First-principles data

Compound	Symmetry	Case	experimental value	Method	Result
InGa3	P4mm	Ge substituting for In, 1 in 8	-	DFT-PBEsol	length of lattice vector a 4.384 Å; c-axis length 4.070 Å; ⟨d⟩ from the doped site to its 12 NNs 2.953 Å; relative change in mean atomic volume -1.348 %
Ba2Mg17	R-3m	K_Ba, 1 out of 4	-	DFT-r2SCAN	length of lattice vector a 10.64 Å; c-axis length 15.53 Å; ⟨d⟩ from the doped site to its 19 NNs 3.930 Å; relative change in mean atomic volume 0.123 %
Ba2RhBiN	P4/mmm	-	-	DFT-r2SCAN	length of lattice vector a 6.137 Å; c-axis length 3.739 Å
GaAl5N4P2	P3m1	-	-	DFT-r2SCAN	length of lattice vector a 3.339 Å; c-axis length 16.52 Å
CaCu5-type YCo5	-	Cu_Co (6-fold site), 6.67% Cu doping	-	DFT-PBEsol	length of lattice vector a 4.835 Å; c-axis length 3.902 Å; ⟨d⟩ from the doped site to its 6 NNs 2.414 Å; relative change in mean atomic volume 0.423 %
tantalum disilicide	P3212	Mn_Ta, 1 out of 9	-	DFT-r2SCAN	length of lattice vector a 4.730 Å; c-axis length 6.533 Å; ⟨d⟩ from the doped site to its 10 NNs 2.622 Å; relative change in mean atomic volume -2.141 %
SrMg6Ge2	P4/mmm	Ga_Ge, 1 out of 8	-	DFT-r2SCAN	length of lattice vector a 4.479 Å; c-axis length 10.37 Å; ⟨d⟩ from the doped site to its 5 NNs 2.718 Å; relative change in mean atomic volume 0.123 %
scheelite-type LuVO4	I41/a	Sr substituting for V, 1 in 8	-	DFT-PBEsol	length of lattice vector a 5.043 Å; c-axis length 10.99 Å; ⟨d⟩ from the doped site to its 4 NNs 2.273 Å; relative change in mean atomic volume 4.156 %
kesterite Cu2ZnSnSe4	I-4	As substituting for Cu (site 1 of 2), 1 in 8	-	DFT-r2SCAN	length of lattice vector a 5.771 Å; c-axis length 11.53 Å; ⟨d⟩ from the doped site to its 4 NNs 2.646 Å; relative change in mean atomic volume 3.820 %
perovskite YGaO3	Pnma	Al_Ga, 1 out of 8	-	DFT-r2SCAN	length of lattice vector a 5.512 Å; b 7.525 Å; c-axis length 5.247 Å; ⟨d⟩ from the doped site to its 6 NNs 1.930 Å; relative change in mean atomic volume -0.859 %
Co3NiSi2	Pmn21	Ir substituting for Co (site 2 of 3), 1 in 12	-	DFT-r2SCAN	length of lattice vector a 3.719 Å; b 4.934 Å; c-axis length 7.026 Å; ⟨d⟩ from the doped site to its 13 NNs 2.568 Å; relative change in mean atomic volume 2.258 %
Cs2KIrH6	Fm-3m	-	-	DFT-r2SCAN	length of lattice vector a 8.847 Å
SrAuP	P-6m2	Ag_Au, 12.5% Ag doping	-	DFT-r2SCAN	length of lattice vector a 4.311 Å; c-axis length 4.340 Å; ⟨d⟩ from the doped site to its 3 NNs 2.497 Å; relative change in mean atomic volume 0.156 %
KNbO3	Pm	-	KNbO3 (Pm): a = 4.046 Å (nanostructure, 298 K, diffraction, on the paper's own axes)	DFT-PBEsol	length of lattice vector a 4.013 Å; b 3.960 Å; c-axis length 4.049 Å
Cr3Si-type Mo3Al	-	Nb_Al, 25% Nb doping	-	DFT-r2SCAN	length of lattice vector a 4.988 Å; ⟨d⟩ from the doped site to its 12 NNs 2.822 Å; relative change in mean atomic volume 2.340 %
rutile NiF2	P42/mnm	In substituting for Ni, 1 in 8	-	DFT-r2SCAN	length of lattice vector a 4.724 Å; c-axis length 3.122 Å; ⟨d⟩ from the doped site to its 6 NNs 2.112 Å; relative change in mean atomic volume 5.304 %
La2Ru3CoGa4	C222	-	-	DFT-r2SCAN	length of lattice vector a 6.196 Å; b 6.208 Å; c-axis length 9.576 Å
Pd3Ni7	P-6m2	-	-	DFT-PBEsol	length of lattice vector a 2.578 Å; c-axis length 20.63 Å
Pt3Ga	I4/mcm	-	a = 5.492, c = 7.81 Å (γ1', SiU3 type)	DFT-r2SCAN	length of lattice vector a 5.508 Å; c-axis length 7.914 Å; ρ 18.12 g/cm^3; average nearest-neighbour interatomic distance 2.604 Å; average bond length from Ga to its 12 closest atoms 2.775 Å
Nb3Te	Pm-3n	Li substituting for Nb, 4.17% Li	-	DFT-r2SCAN	length of lattice vector a 5.264 Å; ⟨d⟩ from the doped site to its 14 NNs 3.057 Å; relative change in mean atomic volume -0.356 %
Ba2PbB6O12	R-3	Sr_Ba, 1 out of 4	-	DFT-r2SCAN	length of lattice vector a 7.181 Å; c-axis length 18.61 Å; ⟨d⟩ from the doped site to its 6 NNs 2.617 Å; relative change in mean atomic volume -1.668 %
BaTiO3	Amm2	Lu substituting for Ba, 12.5% Lu	-	DFT-r2SCAN	length of lattice vector a 3.975 Å; b 5.634 Å; c-axis length 5.678 Å; relative change in mean atomic volume -2.366 %
InSb3S2Te4	P1	-	-	rVV10	length of lattice vector a 4.253 Å; b 7.378 Å; c-axis length 10.23 Å
gallium tantalate	I41md	W_Ta, 1 out of 8	-	DFT-r2SCAN	length of lattice vector a 6.542 Å; c-axis length 6.068 Å; ⟨d⟩ from the doped site to its 6 NNs 1.970 Å; relative change in mean atomic volume -0.261 %